DFT results

Within LDA (VWN), CoPtPdNi (Pmmm) is found to have a net magnetic moment of 0.86 μB per atom. Cd2HgSe3 (I-4m2) was studied in vdW-DF-cx (remark: doubtful: the gap is so narrow that the bands may be crossed or inverted), where its calculated smallest direct gap equals 0.080 eV. WSSe (P-6m2) was studied in PBE, where its calculated band gap equals 0.79 eV. As measured, WSSe (P3m1) has an optical gap of 1.84 eV (film, 1 layer, photoluminescence band centre). Si2CGe (I-42d) (+1.5% isotropic strain within the (100) plane) was studied in r2SCAN (remark: without LO-TO splitting), where its highest zone-center phonon frequency equals 685 cm⁻¹. Within PBE+D3(BJ), Mg2SSe (P-4m2) (uniaxial [001] strain of -1.6%) is found to have an energy relative to the unstrained cell of 0.459 meV/atom and a uniaxial stress, positive in tension of -0.345 GPa. Sb4P3I3 (Pm) was studied in PBEsol, where its lattice constant a equals 11.49 Å, its lattice constant b equals 3.939 Å, its lattice constant c equals 12.77 Å, its density equals 5.529 g/cm³, its mean distance to the nearest neighbour equals 2.757 Å and its β of the conventional cell equals 93.38 °. Hf2MoCN2 (P3m1) (-1% isotropic strain within the (0001) plane) was studied in r2SCAN, where its density of states within about 0.2 eV of the Fermi level equals 0.326 states/eV per atom. Within r²SCAN+rVV10, TiSnS3Se (P3m1) (remark: doubtful: it includes the strain energy of another functional's geometry) is found to have a formation energy of -0.99 eV per atom. Within PBEsol, Cu (Fm-3m) is found to have a volume of 11.5 Å³ per atom. When it is measured, the volume is 11.50 Å³/atom (diffraction). PbSn2C3 (P3m1) (uniaxial [0001] strain of -3%) was studied in SevenNet-0 (machine-learned potential), where its volume equals 16.8 Å³ per atom. La2NiZnSb4 (P-4m2) (-1.6% isotropic strain within the (110) plane) was studied in PBE, where its density of states within about 0.2 eV of the Fermi level equals 0.353 states/eV per atom, its energy relative to the unstrained cell equals 4.528 meV/atom and its mean in-plane stress, positive in tension equals -1.887 GPa. Within r²SCAN+rVV10, MoReSe4 (Cm) (remark: doubtful: it includes the strain energy of another functional's geometry) is found to have a formation energy of -0.45 eV per atom. MgCd2HgTe4 (Cm) was studied in PBEsol, where its formation energy equals -0.42 eV per atom. KSnF3 (Pm-3m) was studied in WC, where its mean electron effective mass equals 0.39 electron masses. Within PBEsol, TiCoCu2 (P4mm) is found to have a density of states at the Fermi level of 0.473 states/eV per atom. TiTaN2 (P3m1) (+1.6% isotropic strain within the (0001) plane) was studied in PBE, where its calculated band gap equals 0.00 eV. In2Ga6Se5S3 (P3m1) was studied in PET-OMat-S+D3(BJ) (machine-learned potential), where its volume equals 24.5 Å³ per atom. Within HSE06, YAl2N3 (P-3m1) (in the unit cell of InAl2N3) (remark: doubtful: the step to a band edge, which was taken from another method's bands, may not hold here) is found to have a calculated band gap of 1.29 eV. Zn4S3Se (P3m1) was studied in PET-MAD-S 1.6 (machine-learned potential), where its volume equals 20.4 Å³ per atom. Within HSE03, Bi2OSCl2 (P-4m2) is found to have a calculated smallest direct gap of 2.193 eV. LaYLu2O6 (Pm) (uniaxially strained by +2% along [100], zero transverse strain) was studied in r2SCAN, where its hole mass (harmonic mean over directions) equals 1.171 m_e, its energy relative to the unstrained cell equals 2.602 meV/atom and its uniaxial stress, positive in tension equals 3.471 GPa. BiAsSe2Te (R3m) was studied in LDA, where its lowest optical phonon at the zone centre (negative if imaginary) equals 58.10 cm⁻¹. Within PBE, Na6GeTe (P-6m2) is found to have a calculated band gap of 0.00 eV. Within PET-OMat-S (machine-learned potential), Ti3Mo2Cu5 (P3m1) is found to have a lowest optical phonon at the zone centre (negative if imaginary) of -55.10 cm⁻¹. Sn3HfTi2O9 (P4mm) was studied in RPBE (remark: doubtful: it includes the strain energy of another functional's geometry), where its formation energy equals -2.22 eV per atom. Within rev-vdW-DF2, a freestanding sheet of TaS2 is found to have a density of states within about 0.2 eV of the Fermi level of 0.752 states/eV per atom and a mean in-plane Young's modulus of the sheet of 110.6 N/m. Within r²SCAN+rVV10, MgP2H8 (P-3m1) is found to have a density of states within about 0.4 eV of the Fermi level of 0.263 states/eV per atom. Within WC, Rb2CaH4 (I4/mmm) is found to have a hole mass (harmonic mean over directions) of 1.357 m_e. W3GeSi5 (Fmm2) (uniaxial [001] strain of -2%) was studied in r2SCAN, where its energy relative to the unstrained cell equals 9.470 meV/atom and its uniaxial stress, positive in tension equals -11.29 GPa. A freestanding sheet of Hf2Sn2TeS3Se4 (in-plane strain: +2%, biaxial) was studied in PBEsol, where its ionization potential equals 6.02 eV. open-framework Si (Si24) (Cmcm) (-2.25% biaxial strain in the (001) plane) was studied in SCC-DFTB (tight binding), where its lowest optical phonon at the zone centre (negative if imaginary) equals 61.26 cm⁻¹. BaCu2As2 (I4/mmm) was studied in PBEsol+SOC, where its density of states at the Fermi level equals 0.494 states/eV per atom.